Simulation summary

Formula & Symmetry & Functional & Result & experiment \\
\hline
SrNi$_{5}$GeSi$_{2}$ & Cmcm, No. 63 & r2SCAN & cell volume per atom 14.3 Å3/atom & - \\
Na$_{3}$RhH$_{4}$ & I4/mmm, No. 139 & PBE0 & total magnetic moment per atom 0.00 μ_B/atom & - \\
Li3Ni2In3O8 & F222 & r2SCAN+U & largest local moment 1.68 μ_B; μ_0M_s 0.00 T; energy change from FM to the most stable non-FM ordering -36 meV per magnetic atom & - \\
LiSrVO$_{4}$ & Fdd2, No. 43 & r2SCAN & cell volume per atom 12.9 Å3/atom & - \\
MnIr3Pt2Cu2 & P4/mmm & r2SCAN & total magnetic moment per atom 0.00 μ_B/atom & - \\
LiVO$_{3}$ & C2/m, No. 12 & HSE06 & computed direct band gap 4.63 eV & LiVO3 (C2/c): band gap 3.1 eV (powder, 295 K, diffuse reflectance) \\
MnNiAs & Pnma, No. 62 & r2SCAN & total magnetic moment per atom 1.33 μ_B/atom & - \\
VRe$_{3}$ & Pm$\bar{3}$n, No. 223 & PBE & crystallographic density D$_{x}$ 17.16 g/cc; energy relative to competing phases 189 meV per atom; cohesive energy 7.21 eV/atom; N(E$_{F}$) 1.09 per eV per atom & - \\